Calculated properties

We ran revPBE on hexagonal WSi2 ((0001) plane strained biaxially by -4.5%) and found that its volume is 12.9 Å^3/atom. Experimentally, unstrained WSi2 (I4/mmm) has a volume of 13.48 Å³/atom (diffraction).

When KScZr2O6 [I-42m] is calculated with MACE-MPA-0 (machine-learned potential), the volume is 13.3 Å^3/atom.

We ran PET-MAD-S 1.6+D3(BJ) (machine-learned potential) on epsilon-FeSi [P213] and found that its volume is 10.5 Å^3/atom.

We ran revPBE on strontium bismuth silicide (SrBiSi2) [P4/mmm] (P = 0.5 GPa) and found that its volume is 25.0 Å^3/atom.